DFT results

| compound | symmetry | system | experiment | functional | remark | B0 [GPa] |
|---|---|---|---|---|---|---|
| Hf3Zr3CoBi2 | P-62m | - | - | SevenNet-l3i5 (machine-learned potential) | - | 113 |
| IrSn8 | P-62m | - | - | PET-OMat-S (machine-learned potential) | - | 38 |
| Ta5Cr2 | C2/m | - | - | PBEsol | - | 220 |
| fergusonite lutetium orthoniobate | - | lattice fixed to that of DyNbO4 | - | r2SCAN | - | 133 |
| CaTa7O9 | P4/mmm | - | - | PBEsol | - | 235 |
| HfSnS4 | P-4m2 | - | - | PET-OMat-S (machine-learned potential) | - | 40 |
| Co3Pd2Ni | Imma | - | - | EAM (force field) | doubtful: it relaxed to a cell whose proportions differ from the given one's by over 8% | 172 |
| Mg5S3Se2 | Cm | - | - | SevenNet-0 (machine-learned potential) | - | 50 |
| SrPdCuZn | R3m | - | - | PBEsol | - | 57 |
| CaZrPI | R3m | - | - | MACE-MPA-0 (machine-learned potential) | - | 43 |
| HfTiO4 (hafnium titanate) | Cmmm | - | HfTiO4 (columbite-type (alpha-PbO2), disordered cations, Pbcn): bulk modulus 147 GPa (ceramic, 300 K, high-pressure x-ray diffraction) | HSE06 | - | 240 |
| Rb3KCu2P2 | Pm | - | - | PET-MAD-S 1.6+D3(BJ) (machine-learned potential) | - | 26 |
| SrCu2S2 | I4/mmm | - | - | PET-OMAD-S (machine-learned potential) | - | 77 |
| AgBi3O6 | P2/m | - | - | MACE-MPA-0 (machine-learned potential) | - | 80 |
| LaTiO3 | Imma | - | - | PBEsol | - | 194 |
| K4Ca4AsP3 | P-1 | - | - | PET-OMat-S (machine-learned potential) | - | 23 |
| BiTaO4 (bismuth orthotantalate) | I4_1/amd | - | - | PBEsol | - | 124 |
| Pb2AlNbO6 | Fm-3m | on the lattice of Ba2AlNbO6 | - | HSE06 | - | 154 |
| Cs2TlCl3 | Immm | - | - | PET-OMAD-S (machine-learned potential) | - | 17 |
| Hf2TaW6 | C2/m | - | - | PBEsol | - | 244 |
| MgTiIrGa | F-43m | - | - | PET-OMAD-S (machine-learned potential) | - | 150 |
| TiTaNi5Pt | Pmm2 | - | - | r2SCAN | - | 231 |
| MgZrZn | P4/nmm | - | - | BEEF-vdW | - | 66 |
| Zr3CrSe6 | R-3 | - | - | PET-OMat-S (machine-learned potential) | - | 48 |